First-principles data

Q: What does PBE0@PBE give for Li4NH (I41/a) (-2% biaxial strain in the (100) plane)?
A: The calculated band gap is 3.69 eV.

Q: What does DFT-LDA give for LuO3Y (P3m1)?
A: The calculated band gap is 4.30 eV.

Q: What does WC give for Cl6CuKW (F-43m)?
A: The calculated band gap is 0.00 eV.

Task: estimate the GW (G₀W₀@PBE) result for 3C-GaP (fixed AlP cell).
Answer: calculated band gap 2.13 eV
Measurements on GaP (F-43m) find a band gap of 2.25 eV (p-type).

Task: estimate the HSE03 result for CoNiO6Ti2 (R3) (ε_[0001] = +2.4%, uniaxial) (remark: not the ground state).
Answer: calculated band gap 3.30 eV

Task: estimate the HSE result for CdInO4Sc (R3m).
Answer: calculated band gap 2.80 eV

Q: What does GGA-PBE give for CaCuMgS3 (P-6)?
A: The calculated band gap is 0.00 eV.

Q: What does r²SCAN give for fcc Ag (ε_[001] = +1%, uniaxial)?
A: The calculated band gap is 0.00 eV.
Experiment gives unstrained Ag (Fm-3m) a band gap of 0 eV (a metal, no gap).

Q: What does HSEsol give for I2Mn (C2/m)?
A: The calculated band gap is 3.27 eV.
As measured, I2Mn (P-3m1) has a band gap of 4.4 eV (film, 1 layer, scanning tunnelling microscopy and spectroscopy).

Q: What does PBE+D3(BJ) give for C (Fd-3m)?
A: The calculated band gap is 4.21 eV.
Measurements on C (Fd-3m) find a band gap of 5.45 eV (diamond, 298 K).

Task: estimate the r²SCAN+rVV10 result for PbSiSb2 (R3m) (at 2 GPa).
Answer: calculated band gap 0.00 eV

Task: estimate the HSE06@PBE result for AlBN2 (P-4m2) (-2.4% isotropic strain within the (001) plane).
Answer: calculated band gap 4.53 eV

Task: estimate the PBE0@PBE result for WMoSSe3 (P3m1) (+1% biaxial strain in the (0001) plane).
Answer: calculated band gap 1.81 eV

Task: estimate the GGA-PBEsol result for GeSi3 (R3m) (ε_biax = +3% in the (0001) plane, all other strains zero).
Answer: calculated band gap 0.43 eV

Task: estimate the HSE06@PBE result for In2S2Te (I4_1md).
Answer: calculated band gap 2.36 eV

Task: estimate the HSE result for CoFe2O6Sr3 (P4/mmm).
Answer: calculated band gap 0.00 eV

Task: estimate the B3LYP result for O3W (Pm-3m).
Answer: calculated band gap 1.99 eV
As measured, O3W (P21/c) has a band gap of 2.75 eV (crystalline).

Task: estimate the r²SCAN result for CuZr (Pm-3m) (ε_[110] = +0.8%, uniaxial).
Answer: calculated band gap 0.00 eV

Task: estimate the HSE06@PBE result for wurtzite SZn (P6_3mc) (ε_biax = +2% in the (0001) plane, all other strains zero).
Answer: calculated band gap 3.03 eV
Experimentally, unstrained SZn (2H, P63mc) has a band gap of 3.91 eV (2 K, gap at Gamma).

Task: estimate the HSE result for O6Pb2RuTi (I4/m) (+1.6% axial strain along [001] at fixed cross-section).
Answer: calculated band gap 0.00 eV

Q: What does HSE06@PBE give for TaNbO5 (P21/m) (+3.6% biaxial strain in the (001) plane)?
A: The calculated band gap is 3.38 eV.

Task: estimate the PBE0 result for rutile O2Ti (+0.5% isotropic strain within the (001) plane).
Answer: calculated band gap 4.08 eV
When unstrained O2Ti (rutile, P42/mnm) is measured, the band gap is 3.0 eV (bulk).

Task: estimate the PBE0@PBE result for Ge2N8SiSn3 (Pm) (+2% isotropic strain within the (001) plane).
Answer: calculated band gap 2.90 eV

Task: estimate the r²SCAN result for CoGe2Ni (P2_1) (fixed CoPdGe2 cell).
Answer: calculated band gap 0.00 eV

Task: estimate the HSEsol result for 2H-CuO2Sc (P6_3/mmc).
Answer: calculated band gap 3.74 eV
When CuO2Sc (phase not stated) is measured, the optical gap is 3.3 eV.

Task: estimate the HSE06@PBE result for monoclinic Cl6K2Sn (+2.4% isotropic strain within the (010) plane).
Answer: calculated band gap 4.26 eV

Task: estimate the DFT-LDA result for AsB3P2 (I-4m2) (ε_[100] = +0.5%, uniaxial).
Answer: calculated band gap 0.95 eV

Task: estimate the DFT-LDA result for GeO2Zn (P4mm).
Answer: calculated band gap 1.48 eV

Task: estimate the HSE result for Ga2S3 (R-3c).
Answer: calculated band gap 1.30 eV
As measured, Ga2S3 (α) has an optical gap of 3.42 eV (77 K).

Task: estimate the r²SCAN result for AgCoCuSn (F-43m) (pressurized to 5 GPa).
Answer: calculated band gap 0.00 eV

Q: What does GGA-PBE give for Ge5Si3 (P3m1)?
A: The calculated band gap is 0.35 eV.

Q: What does rSCAN give for HfO6PbSr2 (Fm-3m)?
A: The calculated band gap is 3.18 eV.